Computed values

| compound | symmetry | theory | result | measured |
|---|---|---|---|---|
| orthorhombic MgGeN2 | No. 33 | r2SCAN+rVV10 | bulk modulus 165 GPa | - |
| CaTiO3 (calcium titanium oxide) | No. 161 | DFT (r2SCAN) | volume 11.3 Å³ per atom | CaTiO3 (Pnma): volume 11.18 Å³/atom (diffraction) |